First-principles data

## Ti3SbN (Cmcm)
r2SCAN meta-GGA results
rigidity modulus: 63 GPa
modulus of elasticity: 166 GPa

## CuGa3P2Se2 (P-4m2)
r²SCAN+rVV10 results
density: 4.92 g/cm^3
energy above the lowest-energy combination of other phases: 8 meV atom⁻¹
cohesion energy: 3.75 eV atom⁻¹

## Mg$_{5}$SrP$_{4}$ (P-3m1)
AFQMC on cohesion (with the RPA's size correction) results
auxiliary-field QMC cohesive energy E$_{coh}$: 3.262 eV atom⁻¹
ratio of the correlation contribution to the total cohesive energy: 39 %

## Ti$_{5}$Si$_{4}$ (Pnma)
r2SCAN meta-GGA results
formation energy from the elements: -0.81 eV atom⁻¹
experimental value: Ti5Si4 (P41212): formation enthalpy = -707 kJ/mol (direct reaction calorimetry)

## α-LiSiON
r2SCAN meta-GGA results
rigidity modulus: 90 GPa
modulus of elasticity: 213 GPa

## Sc$_{2}$Sr$_{2}$O$_{5}$ (C2/m)
derived from G0W0@HSE06 results
G0W0 correction to the HSE06 band gap: 1.01 eV

## BeSiP2 (I-42d)
LAK results
computed VBM–CBM gap: 1.91 eV

## ZnSr$_{2}$N$_{2}$ (I4/mmm)
r2SCAN meta-GGA results
magnetic moment: 0.00 μB per atom

## CuLiTe (P4/nmm)
r2SCAN meta-GGA results
formation energy from the elements: -0.53 eV atom⁻¹

## TiZrCa$_{2}$Ge$_{2}$O$_{10}$ (P-1)
r2SCAN meta-GGA results
formation energy from the elements: -2.92 eV atom⁻¹

## cerium nitride (CeN) (Fm-3m), (110) surface plane
DFT-LDA results
work function: 2.19 eV

## TiCrNiS$_{4}$ (Imma)
r2SCAN meta-GGA results
magnetic moment: 0.28 μB per atom

## SnAg$_{2}$SeS$_{2}$ (Cmc2$_{1}$)
derived from the RPA on the volume (on r²SCAN's orbitals) results
RPA mass density: 5.21 g/cm^3

## ZrPd15In4 (P4/mmm), (112) surface
r2SCAN meta-GGA results
surface energy per unit area: 1.55 J/m^2

## β-brass (ZnCu)
r2SCAN meta-GGA results
density: 8.61 g/cm^3
cohesion energy: 2.79 eV atom⁻¹
N(E$_{F}$): 0.232 per eV per atom
experimental value: density = 8.32 g/cm³ (zhanghengite, calculated from X-ray cell)

## Cs$_{2}$TeSe$_{4}$(111) (C2/m)
r²SCAN+rVV10 results
surface energy per unit area: 0.34 J/m^2